* trigonal Mn2Fe3Al4 [P-3m1, No. 164]: MACE-MPA-0 (machine-learned potential) volume 12.3 Å^3/atom
* orthorhombic Ir3Fe3Cu2 [Cmmm, No. 65]: DFT (r2SCAN) volume 12.9 Å^3/atom
* SbO2IF8 [P21/c], at 2 GPa: rVV10 volume 12.9 Å^3/atom; vs measured: SbO2IF8 (P21/c) at ambient pressure: volume = 14.60 Å³/atom (diffraction)
* tetragonal SnS3 [P4/nmm, No. 129]: hybrid DFT (HSE06) volume 22.4 Å^3/atom
* rhombohedral MgLa2ZrO6 [R-3, No. 148], +1.5% (0001) biaxial strain: r2SCAN+rVV10 volume 13.3 Å^3/atom
* cubic Ni2MnSb [Pm-3m, No. 221]: PET-OMat-S (machine-learned potential) volume 14.4 Å^3/atom; vs measured: Ni2MnSb (Fm-3m): volume = 13.50 Å³/atom (diffraction)
* Zn4Cu3 [I4/mmm]: HSE12s (remark: doubtful: it relaxed to a cell whose proportions differ from the given one's by over 8%) volume 13.5 Å^3/atom
* orthorhombic O [Cmme, No. 67]: BEEF-vdW volume 13.3 Å^3/atom
* tetragonal Mo3Cr2 [P4/mmm, No. 123]: DFT (r2SCAN) volume 14.0 Å^3/atom
* tetragonal Ce2Co2SnGeH2 [P4mm, No. 99]: DFT-PBEsol volume 15.0 Å^3/atom
* tetragonal MoZn4Cd2 [I4/mmm, No. 139]: DFT-PBEsol volume 17.4 Å^3/atom
* Au5Cu [P-62m]: OFR2 volume 16.4 Å^3/atom
* rhombohedral Na2O [R-3m, No. 166]: SevenNet-0 (machine-learned potential) volume 17.6 Å^3/atom; vs measured: Na2O (Fm-3m): volume = 14.25 Å³/atom (diffraction)
* tetragonal In2GaAl2Sb5 [I-4m2, No. 119]: mBEEF volume 31.5 Å^3/atom
* cubic Mg2Sc6O [Fm-3m, No. 225], at 4.5 GPa: PET-OMAD-S (machine-learned potential) volume 18.9 Å^3/atom
* In4SnSb2Se [Fmm2]: DFT (r2SCAN) volume 34.2 Å^3/atom